Calculated properties

Calculations on orthorhombic LuFeO3 in Pnma with r2SCANh yield a calculated electronic band gap of 3.11 eV. Experimentally, it has an optical gap of 2.06 eV (orthorhombic perovskite, powder, direct-transition Tauc fit, UV-vis absorbance).
With HSE, we obtain for Cs₂HgSe₂ in Pbam a calculated electronic band gap of 2.85 eV. In the lab, Cs2HgSe2 (Pbam) shows an optical gap of 2.9 eV (powder, diffuse reflectance onset).
With r²SCAN, we obtain for SrNi(CN)2 in R-3m a calculated electronic band gap of 0.53 eV.
Calculations on Bi₂ClInSe₄ in C2/m with HSE yield a calculated electronic band gap of 1.69 eV.
Calculations on F₂HK in C2 with HSE yield a calculated electronic band gap of 9.30 eV.
Calculations on F₂Mg₂O in P-3m1 with HSE yield a calculated electronic band gap of 7.07 eV.
With G0W0 with spin-orbit coupling, we obtain for BiCdIO₂ in Amm2 a calculated electronic band gap of 2.78 eV. Experimentally, BiCdIO2 (alloy, I4/mmm) has a band gap of 2.52 eV (nanostructure, optical absorption edge).
Calculations on Mn2V5O8 in C2/m with r2SCAN+U yield a calculated electronic band gap of 0.22 eV.
Calculations on Br₄Cs₂H₂Si in I4/mmm with DD-r2SCANH with spin-orbit coupling yield a calculated electronic band gap of 6.38 eV.
With HSE, we obtain for Ca₃LaSbTe₃ in Pmma a calculated electronic band gap of 0.76 eV.
With GGA-PBE, we obtain for HoTaOs2 in Fm-3m (remark: 4f levels left out) a calculated electronic band gap of 0.00 eV.
With r²SCAN, we obtain for CoBeB in Fdd2 a calculated electronic band gap of 0.00 eV.
With r²SCAN, we obtain for Ge₂Hf₃ in P4/mbm a calculated electronic band gap of 0.00 eV. Experiment gives it a band gap of 0 eV (metallic, no gap).
Calculations on AgBiBr₂Se in C2/m with HSE06+D3 yield a calculated electronic band gap of 2.08 eV.
With HSE, we obtain for Cs2Hg3F6 in I4/mmm a calculated electronic band gap of 2.38 eV.
Calculations on Cs₂F₆LiV in I4/mmm with HSE yield a calculated electronic band gap of 3.59 eV.
With r²SCAN, we obtain for BaRu₄Sb₁₂ in Im-3 (spin polarization neglected) a calculated electronic band gap of 0.00 eV. Experiment gives BaRu4Sb12 (filled skutterudite, Im-3) a band gap of 0 eV (a metal, no gap).
With r²SCAN, we obtain for AlCoO₆Pr₂ in C2/m (remark: 4f levels left out) a calculated electronic band gap of 1.82 eV.
With HSE, we obtain for AlCl₆Cs₂Li in Fm-3m a calculated electronic band gap of 5.39 eV.
Calculations on BiPtRa in P-6m2 with r2SCAN+rVV10 yield a calculated electronic band gap of 0.00 eV.
Calculations on Br₂Ca₃Cu₂O₄ in I4/mmm with r2SCAN+rVV10 yield a calculated electronic band gap of 0.50 eV.
Calculations on spinel Al₂Se₄Zn with HSE06+D3 yield a calculated electronic band gap of 2.53 eV. Measurements on Al2Se4Zn (I-4) find a band gap of 3.52 eV (at 13 K, by optical spectroscopy, on a single crystal).
With r2SCAN+rVV10, we obtain for HgCd3 in R-3m a calculated electronic band gap of 0.00 eV.
Calculations on Cu₂NaSe₄V in Ama2 with HSE yield a calculated electronic band gap of 1.50 eV.
Calculations on AlH₆O₆Sc in R3 with DD-r2SCANH yield a calculated electronic band gap of 9.51 eV.
Calculations on elpasolite Br₆Cs₂NaSc with DD-r2SCANH with spin-orbit coupling yield a calculated electronic band gap of 5.99 eV.
Calculations on SbSeI in P3m1 with HSE yield a calculated electronic band gap of 1.59 eV. Experimentally, SbSeI (Pnma) has an optical gap of 1.63 eV (optical absorption).
Calculations on Li₈Sb₂Se in I4/mmm with HSE yield a calculated electronic band gap of 1.48 eV.
With r²SCAN, we obtain for Na₃O₄Ta in C2/c a calculated electronic band gap of 5.15 eV.
With r2SCAN+rVV10, we obtain for AlLuSe₃ in Pnma a calculated electronic band gap of 1.91 eV.
With HSE, we obtain for As₂K₂Ni in Cmcm a calculated electronic band gap of 1.71 eV.
With r²SCAN, we obtain for Th2PaTc2 in R-3 a calculated electronic band gap of 0.00 eV.